Simulation summary

CuCdScO3 (space group R3m) by r2SCAN+rVV10 → mass density 5.72 g/cm³, formation energy with respect to competing phases 107 meV per atom, cohesive energy per atom 5.13 eV atom⁻¹
orthorhombic PtSnS (space group Pca2_1) by r²SCAN → B_0 126 GPa
cubic Cs2SbBr6 (space group Fm-3m) by r2SCAN+rVV10 → magnetic moment per atom 0.00 μB per atom
hexagonal SrCo2Ga3Al6(11-20) slab (space group P6/mmm), no spin by r²SCAN → workfunction 4.06 eV
monoclinic Se2S (space group C2), temperature: 600, bands: hse06, carriers: electrons, doping: 19 by strained cells' levels (r2SCAN, without spin-orbit coupling) → deformation potential constant E_1 for electrons 3.8 eV
YWO3N (space group P41) by HSE06, on the structure from r2SCAN, of the electrons alone, at long wavelengths → birefringence Δn calculated with HSE06 0.039, refractive index from the HSE06 hybrid functional 2.148
KMo4O6 (space group P4/mbm), (100) surface by r²SCAN → surface energy per unit area 0.98 J/m^2
rhombohedral CdBe5Se6 (space group R3) by a model fitted to full electron-phonon transport (PBEsol, on bands fitted to HSE06's, with spin-orbit coupling) → optimised power factor S²σ for hole doping (directional mean, model calibrated on full matrix elements) 8.8 μW/(cm K²)
orthorhombic HfSnO4 (space group Pmmm) by r²SCAN → B_0 216 GPa
tetragonal HfTiTe (space group P4/nmm) by a learned potential, on a structure that the potential relaxed and DFT didn't → volume after relaxation with a machine-learning interatomic potential instead of DFT 22.56 Å³/atom, E_f (MLIP energy and geometry, not DFT-relaxed) -0.568 eV atom⁻¹, energy relative to competing phases from a machine-learning potential, on a geometry optimized with the potential but not with DFT 33 meV per atom
TiTa7 (space group R-3m), spin-orbit: if heavy by Eliashberg theory (on r2SCAN's linear response, with PBEsol's spin-orbit correction) → r2SCAN superconducting transition temperature from isotropic Eliashberg theory including any spin-orbit correction 11.7 K, anisotropic Eliashberg T_c (r2SCAN, with any spin-orbit correction) 11.9 K, EPC constant λ (r2SCAN, SOC-corrected where applicable) 1.23, logarithmic moment ω_log of the Eliashberg spectral function at the r2SCAN level, after any spin-orbit correction 12.0 meV, Sommerfeld coefficient γ (r2SCAN, SOC-corrected where applicable) 58.81 mJ/(mol K²), r2SCAN London penetration depth λ_L in the clean limit, including any SOC correction 45 nm
orthorhombic MgZnSi(111) slab (space group Cmmm) by r²SCAN → workfunction 4.74 eV
hexagonal Sc3Zn2AlB12 (space group P6/mmm) by r²SCAN → formation enthalpy -0.33 eV atom⁻¹
ScAlCO (space group P-3m1) by r2SCAN+rVV10 → G 127 GPa, Young's modulus (Y) 310 GPa
cubic Ta3Sb (space group Pm-3n) by r²SCAN → atomic volume 18.3 Å³/atom [expt.: volume = 18.24 Å³/atom (diffraction)]
Sr3LaO4 (space group P4/mmm), temperature: 300 by Boltzmann equation in PET-MAD, on a structure that the potential relaxed and DFT didn't (remark: without scattering by electrons; metallic, and in good metals electrons carry most of the heat; the lattice part leaves out scattering by electrons, so may be too high) → b-axis lattice thermal conductivity at 300 K (machine-learned interatomic potential, phonon BTE) 6.44 W/m·K, lattice thermal conductivity along the c axis at 300 K (BTE, MLIP) 7.04 W/m·K
orthorhombic YW2O6(100) slab (space group Pmc2_1) by r²SCAN → surface energy per unit area 1.27 J/m^2
trigonal GeSi (space group P3_112) by r2SCAN+rVV10 → formation enthalpy 0.08 eV atom⁻¹
NaLiMo2O2Br2F8 (space group P-1), scheme: MBD-FI, parts: layers by HSE06+TS (remark: unreliable with an alkali metal) → interlayer binding energy at the HSE06+TS level 14.8 meV Å⁻²
monoclinic Co4SiP3 (space group Pm) by r²SCAN (remark: the magnetic order is undecided) → maximum local magnetic moment 0.12 μ_B, μ_0M 0.05 T, absolute spin polarisation at the Fermi level 37 %, E(lowest non-FM order) − E(FM) 1.4 meV per magnetic atom
cubic Ca3Al2Cr3O12 (space group Ia-3d) by r2SCAN+U (remark: the crystal is unstable) → energy release (−ΔE) for reaction with water ice 1.60 eV per molecule
Cu2SnSe2Br2 (space group R-3m) by r²SCAN → atomic volume 25.1 Å³/atom
hexagonal InTaSe2 (space group P6_3/mmc) by r²SCAN → mass density 7.88 g/cm³, formation energy with respect to competing phases -10 meV per atom, cohesive energy per atom 4.58 eV atom⁻¹, N(E_F) 0.42 per eV per atom
tetragonal BiIn2Te4(110) slab (space group I4/m) by r2SCAN+rVV10 (remark: may be polar) → surface energy per unit area 0.42 J/m^2
monoclinic Cs2RbAsTe3 (space group C2/c), temperature: 300 by Boltzmann equation in r2SCAN+rVV10 → lattice thermal conductivity (κ_xx + κ_yy + κ_zz)/3 at 300 K (r2SCAN, BTE) 0.27 W/m·K, lattice thermal conductivity along the least conductive direction at 300 K (BTE, r2SCAN) 0.23 W/m·K, max/min LTC anisotropy at 300 K (DFT-r2SCAN + BTE) 1.38, mean fractional phonon linewidth ⟨Γ/ω⟩ at T = 300 K from vdW-corrected r²SCAN 5.2 %, wave-like tunneling fraction of the lattice thermal conductivity at 300 K from r2SCAN with van der Waals corrections 44 %
orthorhombic NaTlAl2(CN2)4 (space group P2_12_12) by HSE → computed E_gap 4.20 eV
tetragonal LaAcAl2O6(101) slab (space group P4/mmm) by r²SCAN → surface energy per unit area 1.58 J/m^2
tetragonal Zn2AuAlSe4 (space group I-42m) by r²SCAN → mass density 5.94 g/cm³, formation energy with respect to competing phases 61 meV per atom, cohesive energy per atom 3.21 eV atom⁻¹
Ge2SiAs3 (space group C2/m), no spin by r²SCAN → mass density 3.99 g/cm³, cohesive energy per atom 3.53 eV atom⁻¹
cubic W2MoTc(311) slab (space group Fm-3m) by GGA-PBEsol → surface energy per unit area 3.55 J/m^2
orthorhombic Ti3Ta2V4WO20 (space group Cmmm) by r2SCAN+U → atomic volume 10.8 Å³/atom
monoclinic MnFeNi2B4 (space group Pm) by r2SCAN, harmonic → maximum phonon frequency (r2SCAN) 788 1/cm, softest cell-doubling zone-boundary phonon in r2SCAN (imaginary frequencies given as negative) 122 1/cm, ratio of the frequencies just above and just below the lowest phonon gap in r2SCAN (1 for a gapless spectrum) 1.42, harmonic vibrational heat capacity per unit volume at 298 K calculated with r2SCAN 3.73 MJ/(m³·K)